* rutile germanium dioxide, ε_biax = +1% in the (001) plane, all other strains zero: HSE06@PBE calculated energy gap 3.20 eV [experimental value: unstrained GeO2 (rutile, P42/mnm): band gap 4.68 eV (10 K, optical absorption)]
* Al2LuO6Sc (space group #123), under an applied pressure of 2.5 GPa: PBE calculated direct gap E_g,dir 2.108 eV
* S3TeW2 (space group #44), +1.6% biaxial strain parallel to (010): PBE+D3(BJ) strain energy per atom 7.330 meV per atom, ⟨σ_∥⟩ (tension positive) 3.794 GPa
* BiSbTe3 (space group #160), -2.25% biaxial strain parallel to (0001): vdW-DF-C09 volume per atom 32.9 Å^3/atom
* WTiO4 (space group Cmmm), +2% biaxial strain in the (010) plane, other dimensions held: r2SCAN calculated energy gap 0.00 eV
* wurtzite GaN (space group P63mc): PBE+D3 softest optical mode frequency at q = 0 (negative if unstable) 142.3 cm^-1
* NbOS5TaTl2 (space group #47): PBEsol (remark: doubtful) D(E_F) 0.221 states/eV per atom
* zirconium germanate (ZrGeO4) (space group #65): GW (G0W0 from PBEsol) calculated energy gap 3.03 eV
* TaNbP2O10 (space group Pm): PET-MAD-S 1.6 (machine-learned potential) softest optical mode frequency at q = 0 (negative if unstable) -479.9 cm^-1
* NiSn2Zn (space group #164): PBEsol (remark: without LO-TO splitting) ω_max(Γ) 236 cm^-1
* Sc2Au2O3Se3 (space group C2), +0.5% uniaxial strain along [100]: PET-OMAD-S+D3(BJ) (machine-learned potential) volume per atom 16.7 Å^3/atom
* ZnSiO3 (space group C2/m), -2.25% uniaxial strain along [010]: HSE06@PBE calculated energy gap 4.77 eV